Computed values

MoSeTe (space group P2₁/m) | PBE+D3(BJ) | volume 22.4 Å³/atom
Ge₄SnSiN₈ (space group P1) | PBE | volume 11.9 Å³/atom
SiSn (space group P6̄m2) | PET-OMAD-S (machine-learned potential) | volume 26.8 Å³/atom
GaS (gallium monosulfide) (space group R3̄m) | SevenNet-l3i5+D3(BJ) (machine-learned potential) | volume 21.5 Å³/atom; vs experiment: GaS (P63/mmc): volume 21.57 Å³/atom (diffraction)